Compound	Symmetry	System	Method	Remark	Result	experiment
Au₂In₃Ni₆Pd	P3m1	-	TASK	-	theoretical energy gap 0.00 eV	-
Pb2BiI	R-3m	-	r2SCAN	-	V/N 37.7 Å3/atom	-
beta1-Cu3Al	Fm-3m	+1.5% biaxial strain in the (110) plane, other dimensions held	LDA	-	D(E) averaged from about 0.2 eV below to about 0.2 eV above E_F 0.269 states/eV per atom; avg. Fermi velocity v_F 11.82 10⁵ m/s	-
C₂N₂Nb₃Ta	P3m1	-	HSE06	-	theoretical energy gap 0.00 eV	-
Cu2ZnSnS4	Pmn21	at 12 GPa	r2SCAN+D3(BJ)	-	theoretical energy gap 0.86 eV	-
Co₃IrSb₄Ti₄	P4̄3m	-	TASK	-	threshold energy for strong absorption (10 per micrometer) 2.027 eV; spectral reflectance at 589 nm 53.15 %; 589 nm refractive index 6.266; 589 nm extinction coefficient 0.834; 193 nm refractive index 1.924; 193 nm extinction coefficient 2.185	-
BaCa₃Cu₂Rh₆	R3m	-3.6% strain along the [0001] axis, no transverse cell relaxation	HSE12s	-	D(E) averaged from about 0.4 eV below to about 0.4 eV above E_F 0.548 states/eV per atom; strain energy 12.45 meV/atom; σ_uniaxial (tensile > 0) -6.425 GPa	-
Al₂Co₈TiW	P3m1	-	PET-OMat-S (machine-learned potential)	-	polycrystalline shear modulus in the Voigt-Reuss-Hill approximation 73.44 GPa; E_Hill 193.5 GPa; C11 297.5 GPa; C12 127.8 GPa; C13 108.0 GPa; C33 306.4 GPa	-
As₂Ga₂InP	P3m1	-1.5% (0001) biaxial strain	HSE06	-	ε_⊥ (normal to the (0001) plane) 0.463 %	-
Co₄Fe₄N	I4/mmm	-	r2SCAN	-	net magnetic moment μ 1.98 μ_B/atom	-
GaHf₄In	Cmmm	+2.4% uniaxial deformation along [010]	HSE06	-	D(E) averaged from about 0.2 eV below to about 0.2 eV above E_F 0.298 states/eV per atom	-
Sr2SeI2	R-3m	-	r2SCAN+D3(BJ)	-	V/N 38.7 Å3/atom	-
AlGaNiY	Cmc2₁	-	r2SCAN	-	V/N 17.4 Å3/atom	-
Hf2Ti3CN4	I4mm	-	PBEsol	-	length of lattice vector a 3.083 Å; lattice parameter c 21.84 Å; D_calc 9.095 g cm⁻³; average nearest-neighbor distance ⟨d_NN⟩ 2.110 Å; d_min(C–first shell) 2.092 Å; longest C bond length in the first coordination shell 2.191 Å	-
Zr3TiNb2Ge4	Amm2	+6.75% shear strain between [001] and [010]	LDA	-	D(E) averaged from about 0.2 eV below to about 0.2 eV above E_F 0.508 states/eV per atom	-
As₃CdCsO₆	R3	-	MACE-MPA-0 (machine-learned potential)	-	lowest zone-centre optic mode frequency (negative when imaginary) 54.09 cm-1	-
BaLa2SnO6	P4/mmm	-	PBEsol	-	heat of formation -2.09 eV per atom	-
C₃MoTaTi	P3m1	-	LDA	doubtful: it includes the strain energy of another functional's geometry	heat of formation -0.56 eV per atom	-
Al₂LaPt₂	P4/nmm	-	r2SCAN	-	heat of formation -1.21 eV per atom	-
rock-salt tantalum carbide	Fm3̄m	-0.8% uniaxial deformation along [110]	MACE-MPA-0 (machine-learned potential)	-	V/N 11.1 Å3/atom	unstrained TaC (Fm-3m): volume 11.04 Å³/atom (diffraction)
bismite (bismuth oxide)	-	+2% uniaxial deformation along [100]	evGW0@r2SCAN	-	theoretical energy gap 3.14 eV	unstrained Bi2O3 (P21/c): band gap 2.8 eV (approximate)
C18H4I4N4S4	P-1	-	HSE06	-	theoretical energy gap 2.11 eV	-
niobium dioxide	I4₁/amd	+1.5% (001) biaxial strain	MACE-MPA-0 (machine-learned potential)	-	strain energy 7.855 meV/atom; mean biaxial stress (tension positive) 6.231 GPa	-
Cd7ZnSeTe7	R3m	+1% biaxial strain in the (0001) plane	SG4	-	theoretical direct gap E_g,dir 0.421 eV	-